DFT results

| Compound | Symmetry | System | experiment | Method | Remark | Result |
|---|---|---|---|---|---|---|
| HfTi2SiO8 (100) | Imm2 | film thickness 9.6 Å | - | TM | - | ionization energy 7.3 eV |
| MnNi5 (10-10) | P-62m | film thickness 14.8 Å | - | HSE06 | - | calculated E_gap 0.0 eV |
| Ga2AlN3 | Cc | Cd substituting for Al, 1 in 6 | Ga2AlN3 (alloy, P63mc): band gap = 4.09 eV (film, photoluminescence peak) | HSE06 | doubtful: the cell isn't fully relaxed | calculated largest energy gap near the Fermi level 2.697 eV; calculated E_LUMO − E_HOMO 0.000 eV; cell spin magnetic moment 1 Bohr magnetons; highest spin moment of any atom 0.273 Bohr magnetons |
| Nb6Mo5Ru (001) | Immm | film thickness 20.3 Å | - | rev-vdW-DF2 | doubtful: it includes the strain energy of another functional's geometry | surface formation energy 3.0 J/m2 |
| LaPdIn4 | P21/m | Ga substituting for In (6-fold site), 1 in 16 | - | rev-vdW-DF2 | - | density of states within about 0.4 eV of the Fermi energy 0.378 states/eV per atom |
| Ga2Al6As5Sb3 | Cm | neutral As_i defect, relative to the pure elements, supercell of 48 atoms | - | r2SCAN | - | formation enthalpy 2.8 eV |
| Zn2SiGeP4 | I-4 | - | - | HSE06 | - | calculated largest energy gap near the Fermi level 1.907 eV; calculated E_LUMO − E_HOMO 1.907 eV |
| TiNiAl5 | R3m | Ta substituting for Ti, 1 in 4 | - | r2SCAN | - | lattice parameter a 2.855 Å; c 45.12 Å; mean dopant-site bond length (CN = 12) 2.836 Å; change in average atomic volume 0.389 % |
| MgNiAu6 | P4/mmm | - | - | r²SCAN+SOC | - | density of states within about 0.4 eV of the Fermi energy 0.463 states/eV per atom |
| Pb4SnS5 (010) | C2/m | film thickness 4.1 Å | - | PBEsol | - | electron affinity 3.2 eV |
| Pd2Au2Bi | P4/mbm | (100) surface, 14.5 Å film | - | HSE06 | - | calculated E_gap 0.0 eV |
| VPd | P4/nmm | - | - | BEEF-vdW | doubtful | avg. Fermi velocity vF 2.504 10⁵ m/s |
| zircon-type LuVO4 | I4_1/amd | - | volume = 12.80 Å³/atom (298 K, diffraction) | MACE-MPA-0 (machine-learned potential) | - | cell volume per atom 13 Å³ per atom |
| SrYAgSTe2 (010) | Cmcm | film thickness 14.3 Å | - | HSE06 | - | electron affinity 2.2 eV |
| Ga2Al3N5 (001) | I4/mmm | film thickness 10.3 Å | - | HSE03 | - | ionization energy 5.4 eV |
| Al7P6As | R3m | neutral V_Al defect (site 2 of 7), relative to the pure elements, supercell of 56 atoms | - | PET-OMat-S (machine-learned potential) | - | formation enthalpy 4.6 eV |
| IrRh2Pt (10-10) | R-3m | film thickness 7.8 Å | - | HSE06 | - | calculated E_gap 0.0 eV |
| Sc3PdAg2 (101) | P4/mmm | film thickness 9.5 Å | - | PET-OMat-S (machine-learned potential) | - | surface formation energy 1.2 J/m2 |
| tetragonal SrTiO3 | I4/mcm | W_Ti defect, 1-in-8 replacement | - | r2SCAN | doubtful | energy of substitution 3.8 eV |
| Ti2Al (10-10) | P-62m | film thickness 8.7 Å | - | r2SCAN | - | mean nearest-neighbour (NN) spacing 2.748 Å; distance between the top and bottom atomic planes of the slab 7.263 Å; shortest interatomic distance d_min 2.712 Å |
| Sn2GeSi2 | P-1 | - | - | PBEsol | - | calculated E_LUMO − E_HOMO 0.000 eV |
| PdCu3 (100) | I4/mmm | film thickness 9.2 Å | bulk PdCu3 (Fm-3m): band gap = 0 eV (a metal, no gap) | LDA | - | calculated E_gap 0.0 eV |
| La5YSb6 (010) | C2/m | film thickness 6.8 Å | - | r2SCAN | doubtful | density of states within about 0.2 eV of the Fermi energy 0.424 states/eV per atom |
| α-Li2IrO3 (010) | C2/m | film thickness 8.4 Å | - | r²SCAN+rVV10 | - | electron affinity 5.3 eV |
| Mg3Y2Cu (10-10) | P6_3/mmc | film thickness 10.2 Å | - | HSE06 | - | density of states within about 0.2 eV of the Fermi energy 0.664 states/eV per atom |
| CdHg2Zn2S5 | R3m | - | - | PBEsol | - | E_form -0.5 eV per atom |
| chalcopyrite AgInSe2 | I-42d | Cr substituting for In, 1 in 8 | - | r2SCAN | - | cell spin magnetic moment 3 Bohr magnetons; highest spin moment of any atom 3.184 Bohr magnetons |
| Rh4InSn6 (001) | I-42m | film thickness 14.5 Å | - | HSE06 | - | work function Φ 4.7 eV |
| V3S4 | P6_3/m | - | - | rMS-RPBEl | - | density of states within about 0.4 eV of the Fermi energy 0.504 states/eV per atom |
| MgIn8 (001) | I4/mmm | film thickness 7.3 Å | - | r²SCAN+SOC | - | surface formation energy 0.3 J/m2 |
| Ruddlesden–Popper Sr3V2O7 | - | Br_O defect (site 2 of 3), 1-in-28 replacement | - | r2SCAN | - | spin polarisation near the Fermi level 95.22 %; cell spin magnetic moment 9 Bohr magnetons |
| Pb5SnS5Te | P3m1 | neutral Li_i defect, 36-atom host supercell | - | HSE06 | - | calculated largest energy gap near the Fermi level 0.444 eV; calculated E_LUMO − E_HOMO 0.000 eV |